KAuSe2 (P4/mbm): theory against experiment

Lattice constant c: calculated: r2SCAN 3.694 Å; HSE06 3.691 Å | experiment: 3.665 Å (diffraction)
Volume: calculated: r2SCAN+rVV10 26.87 Å³/atom; PBE 29.25 Å³/atom; HSEsol 27.18 Å³/atom; HSE06 28.7 Å³/atom; LAK 28.64 Å³/atom; BEEF-vdW 29.68 Å³/atom; r2SCAN 27.91 Å³/atom; HISS 28.22 Å³/atom; LDA 25.2 Å³/atom; PET-OMat-S (machine-learned potential) 29.18 Å³/atom; MACE-MPA-0 (machine-learned potential) 30.07 Å³/atom; optB88-vdW 27.35 Å³/atom; PET-MAD-S 1.6 (machine-learned potential) 27.93 Å³/atom; PBEsol 27.1 Å³/atom | experiment: 27.16 Å³/atom (diffraction)
Lattice constant a: calculated: r2SCAN 7.777 Å; HSE06 7.888 Å | experiment: 7.699 Å (diffraction)
Highest zone-center phonon (calculated without LO-TO splitting): calculated: HSE06 233.5 cm⁻¹; HISS 244.3 cm⁻¹; PET-MAD-S 1.6 (machine-learned potential) 225.2 cm⁻¹; r2SCAN+D3(BJ) 227.8 cm⁻¹; optB88-vdW 213.8 cm⁻¹; r2SCAN 225.7 cm⁻¹; PET-OMat-S (machine-learned potential) 221.2 cm⁻¹; r2SCAN+rVV10 227 cm⁻¹; BEEF-vdW 207.3 cm⁻¹; PBEsol 226.7 cm⁻¹ | experiment: 231 cm⁻¹ (far-infrared absorption)